DD-r2SCANH with spin-orbit coupling run on double perovskite CdO6Sr2Te finished: computed band gap = 4.77 eV [measured: band gap = 3.8 eV (powder, diffuse reflectance)]
GGA-PBEsol run on BaRuSm [Pbcm, #57] (remark: 4f levels left out) finished: computed band gap = 0.00 eV
r2SCAN+rVV10 run on CoO4Te [P-421m, #113] finished: computed band gap = 0.00 eV [measured: CoO4Te (dirutile-type monoclinic, P21/c): band gap = 2.42 eV (optical absorption spectroscopy)]
r2SCAN meta-GGA run on LiMg2Sc [Fm-3m, #225] finished: computed band gap = 0.00 eV
HSE06 hybrid DFT run on HoRbSe2 [R-3m, #166] (remark: 4f levels left out) finished: computed band gap = 2.70 eV
HSE06 hybrid DFT run on Cu2O3Ti [C2/m, #12] finished: computed band gap = 2.22 eV
r2SCAN+D3 run on Gd6Te2S7 [P-31m] finished: computed band gap = 1.88 eV
r2SCAN+rVV10 run on Br6Ca2Sr [Pbca, #61] finished: computed band gap = 5.24 eV
GGA-PBE run on BiCs3 [P63/mmc, #194] finished: computed band gap = 0.00 eV [measured: BiCs3 (phase not stated): band gap = 0.55 eV]
r2SCAN meta-GGA run on MnNa2Te2 [P3m1, #156] finished: computed band gap = 1.96 eV
r2SCAN+rVV10 run on Br4ClCsPb2 [I4/mcm, #140] finished: computed band gap = 3.68 eV
r2SCANh run on Al2S4Zn [Pc, #7] finished: computed band gap = 4.53 eV [measured: Al2S4Zn (spinel, Fd-3m): band gap = 3.42 eV]
r2SCAN meta-GGA run on Hf6PdSb [Fm-3m, #225] finished: computed band gap = 0.00 eV
HSE06 hybrid DFT run on Li2LuBiI6 [P21/m] finished: computed band gap = 1.66 eV
HSE06 hybrid DFT run on FrSbSr [P4/nmm, #129] finished: computed band gap = 1.64 eV
HSE06 hybrid DFT run on Li4UO5 [I4/m] finished: computed band gap = 4.04 eV
HSE06 hybrid DFT run on ScSe2Tl [P63/mmc, #194] finished: computed band gap = 0.84 eV
HSE06 hybrid DFT run on TiVF6 [R-3] finished: computed band gap = 1.02 eV
HSE06 hybrid DFT run on layered perovskite LaLiNb2O7 [I-4m2, #119] finished: computed band gap = 3.06 eV
r2SCAN+rVV10 run on Br2Cr2O [Fddd, #70] finished: computed band gap = 1.56 eV
GW (G0W0 from r2SCAN) run on AuBaFTe [Cmme, #67], start: r²SCAN finished: computed band gap = 2.74 eV
HSE06 with spin-orbit coupling run on TlCuThSe3 [Cmcm] finished: computed band gap = 2.48 eV
r2SCAN meta-GGA run on NbGaAl6 [P4/mmm] finished: computed band gap = 0.00 eV
HSE06 hybrid DFT run on Br5Mo2Te [C2/m, #12] finished: computed band gap = 2.11 eV